{"compound": "K2OsNCl5", "space_group": "Pnma, orthorhombic", "method": "r²SCAN", "volume [Å³ per atom]": 25.0, "expt.": "volume 24.82 Å³/atom (diffraction)"}
{"compound": "Rb3Pr2BiS6", "space_group": "C2/m, monoclinic", "method": "r²SCAN+rVV10", "remark": "4f levels left out", "calculated least direct gap [eV]": 3.06}
{"compound": "SrRh", "space_group": "P63/mmc, hexagonal", "method": "r²SCAN", "colour CIELAB (L*)": 76, "colour CIELAB (a*)": 1, "colour CIELAB (b*)": -3, "colour CIELAB (C*)": 4}
{"compound": "Sc4PdAu2Zn", "space_group": "R-3m", "method": "r²SCAN", "colour CIELAB (L*)": 68, "colour CIELAB (a*)": 9, "colour CIELAB (b*)": 9, "colour CIELAB (C*)": 13}
{"compound": "YSbS", "space_group": "I4/mmm", "method": "r²SCAN", "field gradient Vzz (S) [×10²¹ V/m²]": -3.73, "field gradient's asymmetry (S)": 0.00, "quadrupole coupling size (S) [MHz]": 6.26, "highest NQR line (S) [MHz]": 3.13}
{"compound": "Pu2O2Se", "space_group": "P-3m1, trigonal", "method": "r²SCAN", "volume [Å³ per atom]": 19.0}
{"compound": "Ca3Cd3PdO8", "space_group": "R-3m, rhombohedral", "method": "r²SCAN", "nearest neighbours (Pd–O) [Å]": 2.04, "nearest neighbours (Ca–O) [Å]": 2.33, "nearest neighbours (Cd–O) [Å]": 2.35}
{"compound": "CrPd4Ag", "space_group": "Pmmm, orthorhombic", "method": "r²SCAN", "elastic constant (C11) [GPa]": 236, "elastic constant (C12) [GPa]": 133, "elastic constant (C13) [GPa]": 92.6, "elastic constant (C22) [GPa]": 196, "elastic constant (C23) [GPa]": 139, "elastic constant (C33) [GPa]": 237}
{"compound": "EuFe4Cm3O12", "space_group": "Pm, monoclinic", "method": "r²SCAN+U", "effective density of valence states at 300 K [per cm³]": 5.1e+20, "distance to the next valence band of its spin [eV]": 0.00, "distance to the valence top of the other spin [eV]": 0.06}
{"compound": "SrCaAgAu", "space_group": "Amm2", "method": "r²SCAN", "field gradient Vzz (Sr) [×10²¹ V/m²]": 0.78, "field gradient's asymmetry (Sr)": 0.45, "quadrupole coupling size (Sr) [MHz]": 5.76, "highest NQR line (Sr) [MHz]": 0.944, "field gradient Vzz (Ca) [×10²¹ V/m²]": 1.00, "field gradient's asymmetry (Ca)": 0.16}
{"compound": "ScTiIn", "space_group": "Cmcm", "method": "r²SCAN", "electrons per atom (filled shells, Sc 3d)": 1.9, "band centre from the Fermi level (filled shells, Sc 3d) [eV]": -1.30, "electrons per atom (filled shells, Ti 3d)": 2.9, "band centre from the Fermi level (filled shells, Ti 3d) [eV]": -0.98, "electrons per atom (filled shells, In 5s)": 1.2, "band centre from the Fermi level (filled shells, In 5s) [eV]": -5.93}
{"compound": "V2RhIr9", "space_group": "P4/mmm", "method": "r²SCAN", "field gradient Vzz (V) [×10²¹ V/m²]": -0.47, "field gradient's asymmetry (V)": 0.00, "quadrupole coupling size (V) [MHz]": 0.589, "highest NQR line (V) [MHz]": 0.126}
{"compound": "ScPdPt", "space_group": "P63/mmc", "method": "r²SCAN", "interband ε2 (3 eV)": 19, "interband ε2 (5 eV)": 11}
{"compound": "Pt2MnAl", "space_group": "P4/mmm", "method": "r²SCAN", "states at the Fermi level per eV per atom of its element (Pt 5d)": 0.13, "states at the Fermi level per eV per atom of its element (Mn 3d)": 0.15, "states at the Fermi level per eV per atom of its element (Al 3p)": 0.19}
{"compound": "NaMnBrF2", "space_group": "P21/m, monoclinic", "method": "r²SCAN+U", "mean electron effective mass [electron masses]": 0.43}
{"compound": "Pr2Cu2O2TeSe", "space_group": "P4mm, tetragonal", "method": "r²SCAN", "nearest neighbours (Pr–O) [Å]": 2.37, "nearest neighbours (Cu–Se) [Å]": 2.50, "nearest neighbours (Cu–Te) [Å]": 2.66}
{"compound": "NiPd5Al6", "space_group": "Immm", "method": "r²SCAN", "colour CIELAB (L*)": 68, "colour CIELAB (a*)": 30, "colour CIELAB (b*)": 6, "colour CIELAB (C*)": 31}
{"compound": "Ba4NpS6", "space_group": "R-3c", "method": "r²SCAN+rVV10", "sizes of spin moments (with spin-orbit coupling, Np) [μB]": 2.77, "net spin moment (with spin-orbit coupling) [μB per formula unit]": 2.87}
{"compound": "MnGaRhO6", "space_group": "P42nm, tetragonal", "method": "r²SCAN+U", "mean Bader basin volume (Mn) [Å³]": 6.7, "mean Bader basin volume (Ga) [Å³]": 6.7, "mean Bader basin volume (Rh) [Å³]": 10.2, "mean Bader basin volume (O) [Å³]": 10.9}
{"compound": "YCo2Ga2", "space_group": "P4/nmm, tetragonal", "method": "r²SCAN", "density [g/cm³]": 7.19}
{"compound": "Rb2CaFeF6", "space_group": "I4/mmm, tetragonal", "method": "r²SCAN+U", "net magnetic moment [μB per atom]": 0.40}
{"compound": "Ga2ZrF6", "space_group": "C2/m, monoclinic", "method": "HSE06", "calculated band gap [eV]": 2.73}
{"compound": "IrCu2Zn8", "space_group": "Immm", "method": "r²SCAN", "plasma frequency [eV]": 5.59, "rms Fermi velocity [×10⁵ m/s]": 8.18, "resistivity times mean free path [×10⁻¹⁶ Ω m²]": 13.5, "lowest plasma frequency [eV]": 4.40, "highest plasma frequency [eV]": 6.51, "resistivity times mean free path along best axis [×10⁻¹⁶ Ω m²]": 10.9}
{"compound": "Pd2MnIn", "space_group": "Pmmm, orthorhombic", "method": "r²SCAN with spin–orbit coupling", "magnetic anisotropy constant [MJ/m³]": 0.56, "magnetic anisotropy energy [meV per magnetic atom]": 0.22}